Simulation summary

crystal	space group	observed	theory	V/N [Å³/atom]
β-gallia	#12	volume 10.44 Å³/atom (273 K, diffraction)	GGA-PBE	11